Simulation summary

[DFT (PBEsol)] orthorhombic Nb3SnPb2O9 [Cmmm], applied [100]–[001] shear of +3.38%: computed energy gap = 0.00 eV
[HSEsol] tetragonal Cu2BaO2 [I4_1/amd]: computed energy gap = 2.62 eV
[r2SCAN meta-GGA] monoclinic Pt2TaS4Te2 [C2/m], +4.5% biaxial strain in (001), no Poisson relaxation: computed energy gap = 0.00 eV
[r²SCAN+rVV10] MoO3-II [P21/m], -1% biaxial strain in the (001) plane: computed energy gap = 2.09 eV; vs measured: unstrained MoO3 (orthorhombic alpha-MoO3, Pnma): band gap 3.2 eV
[mTASK] trigonal TiW2S2Se4 [P3m1]: computed energy gap = 0.00 eV
[r²SCAN+D3(BJ)] WTiMoS6 [P3m1]: computed energy gap = 0.00 eV
[HSE06 hybrid DFT] rhombohedral CaSiCl6 [R-3]: computed energy gap = 4.91 eV
[HSE06 hybrid DFT] MgHg3SeTe3 [P3m1]: computed energy gap = 0.19 eV
[DFT (PBEsol)] CsCl-type RuV, uniaxial [111] strain of +2.4%: computed energy gap = 0.00 eV; vs measured: unstrained RuV (CsCl type, Pm-3m): band gap 0 eV (a metal, no gap)
[TASK] Nb3TeBr7 [P3m1]: computed energy gap = 1.11 eV
[HSE06 hybrid DFT] DyHO2 [P21/m], on the lattice of SmHO2: computed energy gap = 5.10 eV
[HSE06 hybrid DFT] ScAuSe2 [R-3m]: computed energy gap = 1.34 eV
[r²SCAN+D3(BJ)-ATM] trigonal Ti3Hf3CN2 [P31m]: computed energy gap = 0.00 eV
[HSEsol] orthorhombic Xe (xenon) [Fmmm]: computed energy gap = 7.29 eV; vs measured: Xe (Fm-3m): band gap 9.28 eV (experimental value quoted from Haensel et al.)
[N12-SX] cubic InCo7 [Fm-3m]: computed energy gap = 0.00 eV
[rev-vdW-DF2] orthorhombic TaOBr3 (tantalum oxytribromide) [Aem2]: computed energy gap = 2.15 eV